With r²SCAN+rVV10, we obtain for NiCoRuSi$_{6}$ in P3m1, #156 a D(E) averaged from about 0.2 eV below to about 0.2 eV above E$_{F}$ of 0.334 states/eV per atom.
With RPBE, we obtain for NiCoRu$_{2}$Si$_{8}$ in R3m, #160 (remark: doubtful: it includes the strain energy of another functional's geometry) a heat of formation of -0.30 eV atom⁻¹.
With PET-OMat-S (machine-learned potential), we obtain for γ′-Fe$_{4}$C a V/N of 10.6 Å^3/atom.
With revTPSS, we obtain for 1T-tin disulfide a computed direct gap E$_{g}$,dir of 1.858 eV. In the lab, SnS2 (P-3m1) shows a smallest direct gap of 2.88 eV (CdI2 type (C6), direct transition, optical absorption).
Calculations on Ta3NbC4 in C2/m (C2/m order with 46% unlike pairs) with MACE-MPA-0 (machine-learned potential) yield a K$_{0}$ of 372 GPa.
Calculations on AuCu3-type lanthanum tristannide with PET-OMat-S (machine-learned potential) yield a K$_{0}$ of 53 GPa. Experiment gives it a bulk modulus of 51.5 GPa (295 K, from elastic constants of the neutron phonon dispersion).
With r2SCAN, we obtain for AlScY$_{2}$O$_{6}$ in P$\bar{6}$m2, #187 a heat of formation of -3.69 eV atom⁻¹.
Calculations on ZnCdSe$_{2}$ in R3m, #160 with PET-OMAD-S+D3(BJ) (machine-learned potential) (remark: without LO-TO splitting) yield a highest-frequency Γ mode without LO–TO splitting of 222 cm⁻¹.
Calculations on Hg5SeTe4 in I4/mmm with PET-OMAD-S (machine-learned potential) yield a Voigt–Reuss–Hill shear modulus of 16.52 GPa, an E$_{Hill}$ of 44.88 GPa, an elastic stiffness constant C$_{11}$ of 78.42 GPa, an elastic stiffness constant C$_{12}$ of 57.86 GPa, an elastic stiffness constant C$_{13}$ of 27.92 GPa and an elastic stiffness constant C$_{33}$ of 92.31 GPa.
Calculations on ZnCdSSe in P3m1, #156 ((0001) plane strained biaxially by +2.4%) with SevenNet-0 (machine-learned potential) (remark: without LO-TO splitting) yield a highest-frequency Γ mode without LO–TO splitting of 255 cm⁻¹.
With PET-MAD-S 1.6 (machine-learned potential), we obtain for Zr4CAs4 in I4/mmm (+3% biaxial strain in the (001) plane) a V/N of 27.0 Å^3/atom.
Calculations on ZnMgSe$_{2}$ in R3m, #160 with PBE yield a K$_{0}$ of 54 GPa.
With HSE06, we obtain for cubic perovskite cesium strontium fluoride a computed energy gap of 8.46 eV.
Calculations on Hf$_{2}$FeNaF$_{11}$ in C2/m, #12 with PBE+U yield a net magnetization of 0.27 μ_B/atom.
Calculations on SnGa$_{2}$CdO$_{6}$ in P$\bar{3}$m1, #164 (+2% biaxial strain in (0001), no Poisson relaxation) with PBE+D3(BJ) yield a mean NN distance of 1.994 angstrom, a shortest Cd nearest-neighbour distance of 2.305 angstrom and a d$_{max}$ from Cd to its first coordination shell of 2.305 angstrom.
Calculations on Hf8C5 in R-3m with r2SCAN (remark: doubtful: the average over energy may be far from the value at the Fermi level itself, and can even change the other way) yield a D(E) averaged from about 0.4 eV below to about 0.4 eV above E$_{F}$ of 0.366 states/eV per atom.